Calculated properties

antifluorite sodium monosulfide / HSEsol / calculated direct band gap 3.47 eV
CsSmCdSe3 [Cmcm] / r2SCANh (remark: 4f levels left out) / calculated direct band gap 3.15 eV; vs experiment: band gap 2.47 eV (single crystal, (010) face)
Bi₂Ga₄O₉ [Pbam] / r2SCAN0 / elastic modulus C33 241 GPa / elastic modulus C44 74.8 GPa / elastic modulus C66 84.5 GPa
sylvanite (AgAuTe₄) / rev-vdW-DF2 / elastic modulus C33 91.9 GPa / elastic modulus C44 17.1 GPa / elastic modulus C66 32.7 GPa
α-lithium iridate / r2SCAN0 / cell length a 5.149 Å / b-axis length 8.788 Å / lattice constant c 5.066 Å / β angle 110.13 degrees; vs experiment: a = 5.17, b = 8.937, c = 5.123 Å (powder XRD, on the paper's own axes)
double perovskite Cs₂TlAgBr₆ / rev-vdW-DF2 / cell length a 11.121 Å; vs experiment: a = 11.08 Å
X2-yttrium oxyorthosilicate [C2/c] / HSEsol / ε(0) 10.5; vs experiment: static permittivity 10.39 (monoclinic, single crystal, along b, 296 K, multi-mode whispering gallery microwave resonator)
K₄Si₂₃ [Pm3̄n] / r2SCAN / E_f -0.03 eV per atom